compound & space group & expt. & theory & formation energy from the elements [eV per atom] \\
\hline
VPt3 & P21/m & VPt3 (I4/mmm): formation enthalpy = -0.284 eV/atom (direct synthesis calorimetry at 1473 K) & PBEsol & -0.5 \\